Calculated properties

VPd2Ag (space group #123) by MACE-MPA-0 (machine-learned potential) → volume 16 Å³ per atom
TiPtTe4 (space group #164) by BEEF-vdW → density of states within about 0.4 eV of the Fermi level 0.548 states/eV per atom
Nb6NiCu (space group #139), (100) facet, film thickness 9.3 Å by DFT-PBEsol → work function 4.5 eV
Pd4P (space group I41/a), (001) surface, 11.1 Å film by DFT-r2SCAN → mean distance to the nearest neighbour 2.276 Å, distance between the film's outermost nuclei 9.921 Å, shortest distance between two atoms 2.216 Å
Ca5Zn4Ge (space group #123) by BEEF-vdW → density of states within about 0.2 eV of the Fermi level 0.677 states/eV per atom
Ba2SrO3 (space group #70), N on the O site (site 1 of 2), 1/12 substitution by DFT-HSE06 → calculated widest gap near the Fermi level 2.312 eV, calculated gap between filled and empty levels 2.312 eV, net spin moment of the cell 1 μB
RhPd5 (space group #123) by vdW-DF-cx → calculated band gap 0.0 eV
double perovskite Sr2YSbO6, (010) facet, film thickness 11.7 Å by HISS+SOC → ionization energy 7.1 eV
VRu2Zn (space group Fm-3m), (110) surface, 4.2 Å film by DFT-r2SCAN → work function 4.8 eV
Heusler Rh2CuSn, (110) facet, film thickness 8.7 Å by DFT-PBEsol → surface energy 1.8 J/m²
LaIr (space group #194), (10-10) facet, film thickness 7.7 Å by TM → density of states within about 0.2 eV of the Fermi level 0.472 states/eV per atom
Ag5F3Br2 (space group #12) by DFT-HSE06 → calculated band gap 1.4 eV
AgAlS2 (space group Pna21), (100) surface, 6.6 Å film by DFT-r2SCAN → electron affinity 3.3 eV
Hf3Ta4C7 (space group #2), Sc on the Hf site (site 2 of 2), 1/6 substitution by DFT-r2SCAN → density of states within about 0.4 eV of the Fermi level 0.249 states/eV per atom
Cd2HgTe3, thin (100)-oriented layer, ~14 Å slab cut parallel to {11-20} of the hexagonal parent structure, with Se occupying the outermost Te sites by DFT-PBEsol → electron affinity 4.5 eV
ZrTi3Au4 (space group P4mm), Hf substituting for Zr, 1 in 4 by DFT-PBEsol → density of states within about 0.4 eV of the Fermi level 0.594 states/eV per atom
SnGeSe2 (space group #156), neutral missing Se atom (site 3 of 6), 36-atom supercell by PBE0 → calculated widest gap near the Fermi level 1.035 eV, calculated gap between filled and empty levels 1.035 eV
GeCu2O4 (space group #70) by SCAN+rVV10 (remark: not the ground state) → largest spin moment on one atom 0.693 μB; vs observed: GeCu2O4 (I41/amd): ordered moment = 0.89 μB (for Cu, 2 K, neutron powder diffraction)
RhPt3In (space group Cmcm) by HSE12 → density of states within about 0.2 eV of the Fermi level 0.554 states/eV per atom
Pb2SnSTe2 (space group #164) by SevenNet-l3i5 (machine-learned potential) → bulk modulus 41 GPa
MgPb2SSe2 (space group P3m1) by DFT (LDA) (remark: doubtful: it includes the strain energy of another functional's geometry) → formation energy -0.8 eV per atom
Sc3AlO (space group #221), neutral B in an interstitial position, 40-atom supercell by DFT-r2SCAN → density of states within about 0.4 eV of the Fermi level 0.606 states/eV per atom
VIr8 (space group I4/mmm), (100) surface, 8.1 Å film by optB88-vdW → work function 5.2 eV
La3Ru2Cu4 (space group C2/m), (010) surface, 4.2 Å film by DFT-PBEsol → surface energy 1.1 J/m²